Computed values

- wurtzite GaP (P63mc): optB88-vdW atomic volume 21.1 Å³ per atom [observed: GaP (F-43m): volume = 20.24 Å³/atom (diffraction)]